Calculated properties

Ga (Cmcm) / DFT (PBE) (remark: doubtful: it includes the strain energy of another functional's geometry) / structural energy difference relative to the Cmce form 15.41 meV/atom
ordered Sc0.5In0.5N (No. 166), +3% biaxial strain in the (11-20) plane / DFT (PBE) / average volume per atom 12.8 Å³/atom
Sn6C5Ge (P3m1) / r²SCAN+rVV10 / formation energy from the elements 0.71 eV/atom
Pb1 Pt6 Si2 (No. 174) / PET-OMat-S (machine-learned potential) (remark: without LO-TO splitting) / highest phonon wavenumber at q = 0 (without LO–TO splitting) 356 cm-1
SnSiO4 (Cmmm), +3.6% shear strain between [100] and [001] / DFT (PBE) / mean NN distance 1.849 Å / smallest first-neighbour distance of silicon 1.775 Å / d_max from Si to its first coordination shell 1.881 Å
Rb2PtCl4 (rubidium tetrachloroplatinate) (No. 123), +1% uniaxial strain along [110] / DFT (PBEsol) / mean ε_trans -0.418 %
Ge2 Mn3 Ni3 (No. 166) / r²SCAN+rVV10 / total magnetic moment per atom 0.99 Bohr magnetons per atom
Cd1 Mg1 S3 Zn1 (No. 156) / DFT (r2SCAN) / average electron effective mass 0.21 m_0
Ba1 Cu1 Ni1 Sb2 (No. 119) / MACE-MPA-0 (machine-learned potential) (remark: without LO-TO splitting) / highest phonon wavenumber at q = 0 (without LO–TO splitting) 168 cm-1
Br1 Ge1 N1, two-dimensional crystal, on the lattice of TiNBr / PET-OMat-S (machine-learned potential) / lowest zone-centre optic mode frequency (negative when imaginary) 23.12 cm-1
Al5 In1 N5 P1 (No. 156), on the lattice of GaAl5N5P / DFT (r2SCAN) (remark: doubtful) / DOS near EF (about ±0.4 eV) 0.211 states/eV per atom
MgGeP2 (I-42d) / PET-MAD-S 1.6 (machine-learned potential) / average volume per atom 22.2 Å³/atom
monoclinic aluminum niobate, +0.5% uniaxial strain along [100] / DFT (PBE) (remark: doubtful) / average electron effective mass 1.42 m_0
O8 Pb3 Si1 (No. 12) / DFT (PBEsol) / ⟨dNN⟩ (Pb site, 6-fold coordination) 2.168 Å
Ti6CN5 (P2/m), +1.12% shear strain between [010] and [100] / DFT (PBEsol) / DOS near EF (about ±0.4 eV) 0.376 states/eV per atom / ΔE vs. the undeformed cell 0.770 meV/atom / shear stress τ 2.321 GPa
paraelectric lithium niobate (No. 167), at 16 GPa / DFT (PBEsol) / average volume per atom 9.7 Å³/atom; vs measured: LiNbO3 (R-3c) at ambient pressure: volume = 10.29 Å³/atom (diffraction)